| Crystal | Space group | Case | Theory | Result | measured |
|---|---|---|---|---|---|
| RbKS | F-43m | - | hybrid DFT (HSE06) | theoretical lowest direct bandgap 3.481 eV | - |
| Cs3LaLu2S6 | Cm | - | hybrid DFT (HSE06) | theoretical lowest direct bandgap 3.625 eV | - |
| RbZnInBr6 | P312 | - | hybrid DFT (HSE06) | theoretical lowest direct bandgap 3.963 eV | - |
| Zn3TeS2 | I212121 | +1% biaxial strain parallel to (001) | HISS | theoretical lowest direct bandgap 2.436 eV | - |
| Pb2Sn2S3Se | R3m | - | optB88-vdW | theoretical lowest direct bandgap 0.326 eV | - |
| ZnSnP2 | P-4m2 | +0.8% biaxial strain parallel to (001) | hybrid DFT (HSE06) | theoretical lowest direct bandgap 1.357 eV | unstrained ZnSnP2 (chalcopyrite, I-42d): band gap 1.6 eV |
| ScGe2SbSe5 | Cm | - | hybrid DFT (HSE06) | theoretical lowest direct bandgap 1.145 eV | - |
| AgReO4 | I-4 | - | mBEEF | theoretical lowest direct bandgap 3.240 eV | - |
| LuMoO4Br | P-1 | - | AM05 | theoretical lowest direct bandgap 2.282 eV | - |
| Zn6S2TeSe3 | P1 | +1.5% uniaxial strain along [001], other dimensions held | mBEEF | theoretical lowest direct bandgap 2.009 eV | - |
| Sr2HgO2Cl2 | C2/m | - | TASK | theoretical lowest direct bandgap 5.299 eV | - |
| CuIn2PSe2 | I-4m2 | at a pressure of 8 GPa | GW (G0W0@HSE06) | theoretical lowest direct bandgap 0.888 eV | - |
| LaAlPAs | Cc | constrained to the InAlPAs lattice | r2SCAN50 | theoretical lowest direct bandgap 3.197 eV | - |
| TiSiO4 | Cmmm | at a pressure of 10 GPa | vdW-DF3-opt1 | theoretical lowest direct bandgap 1.103 eV | - |
| BeAg2TiSe4 | I-42m | - | DFT (PBEsol) | theoretical lowest direct bandgap 0.968 eV | - |
| BaSr2Bi2 | P-3m1 | - | hybrid DFT (HSE06) | theoretical lowest direct bandgap 0.976 eV | - |
| MgZnO2 | P4/mmm | -3% uniaxial strain along [110] | hybrid DFT (HSE06) | theoretical lowest direct bandgap 4.590 eV | MgZnO2 (alloy, P63mc): band gap 4.5 eV (film) |
| HfS3 | P21/m | -4.5% strain along the [010] axis, no transverse cell relaxation | r2SCAN+D3(BJ) | theoretical lowest direct bandgap 1.080 eV | HfS3 (monoclinic ZrSe3-type, P21/m): smallest direct gap 2.3 eV (nanostructure, UV-vis-NIR absorption) |
| LiTlBr2 | Cmcm | - | DFT (r2SCAN) | theoretical lowest direct bandgap 3.900 eV | - |
| Ca4AsSbO | I4mm | - | hybrid DFT (HSE06) | theoretical lowest direct bandgap 2.054 eV; harmonic mean of the directional hole effective masses 0.317 m_0 | - |
| kesterite Ag2ZnSiS4 | - | uniaxially strained by +1.6% along [110] | DFT (r2SCAN) | theoretical lowest direct bandgap 2.272 eV | unstrained Ag2ZnSiS4 (monoclinic, Pc): band gap 3.28 eV (direct) |
| CuAlS2 | P-4m2 | at a pressure of 3 GPa | hybrid DFT (HSE06) | theoretical lowest direct bandgap 2.962 eV | CuAlS2 (chalcopyrite, I-42d) at ambient pressure: band gap 3.49 eV (direct) |
| RuAsTe | P21/c | +3.6% shear, axes [100] and [010] | RS-DDH | theoretical lowest direct bandgap 1.491 eV | - |
| zinc-blende CdTe | F-43m | +4.5% uniaxial strain along [110], other dimensions held | RS-DDH | theoretical lowest direct bandgap 1.231 eV | unstrained CdTe (F-43m): band gap 1.45 eV (298 K) |
| Ba2Ag2SeTeBr2 | P4mm | - | HISS+SOC | theoretical lowest direct bandgap 2.259 eV; harmonic mean of the directional hole effective masses 0.635 m_0; Hill-averaged shear modulus GH 13.34 GPa; Hill Young's modulus EH 35.31 GPa; stiffness matrix element C11 55.96 GPa; stiffness matrix element C12 22.74 GPa | - |
| BaAu2O4 | I41/a | uniaxially strained by +2.4% along [001] | r2SCAN+D3(BJ)-ATM | theoretical lowest direct bandgap 1.770 eV | - |
| GaGeIO6 | P312 | - | hybrid DFT (HSE06) | theoretical lowest direct bandgap 2.490 eV | - |
| SnO | Pca21 | at a pressure of 6 GPa | TPSS | theoretical lowest direct bandgap 1.477 eV | SnO (P4/nmm) at ambient pressure: smallest direct gap 2.27 eV |
| CaO3 | Aea2 | - | AK13 | theoretical lowest direct bandgap 3.726 eV | - |
| Mg2CdZnO4 | P-4m2 | uniaxially strained by -0.5% along [001] | M06-SX | theoretical lowest direct bandgap 3.192 eV | - |
| AlBNP | P3m1 | at a pressure of 20 GPa | hybrid DFT (HSE06) | theoretical lowest direct bandgap 2.642 eV | - |
| LaHI2 | R3m | - | M08-SO | theoretical lowest direct bandgap 6.265 eV | - |